DFT results

r2SCAN gives ZrNb3 (P4/mmm) a volume of 19.3 Å³/atom. r2SCAN gives LiFeRuO4 (Imma) a volume of 10.3 Å³/atom. PBE gives V7Be (Pm-3) a volume of 13.0 Å³/atom. PBE predicts that LaN (lanthanum nitride) (Cmcm) has a volume of 20.7 Å³/atom. Experiment gives LaN (Fm-3m) a volume of 18.62 Å³/atom (diffraction). HSE06 predicts that TlLuO2 (R-3m) has a volume of 16.3 Å³/atom. r2SCAN gives Cs2PdBi2 (Cmcm) a volume of 41.8 Å³/atom. optB86b-vdW gives HgSe (C2/c) a volume of 26.9 Å³/atom. In experiments on HgSe (F-43m), the volume is 27.98 Å³/atom (diffraction). PBE predicts that Nb5Sb4 (I4/m) has a volume of 21.5 Å³/atom. In the lab, it shows a volume of 21.02 Å³/atom (diffraction). r2SCAN predicts that OsPS (P21/c) has a volume of 15.2 Å³/atom. r2SCAN predicts that Fe5Ge2Te2 (P-3m1) has a volume of 17.7 Å³/atom. r2SCAN gives SrZn2As2 (P63/mmc) a volume of 26.3 Å³/atom. PBE predicts that KAgS (I4/mmm) has a volume of 34.9 Å³/atom.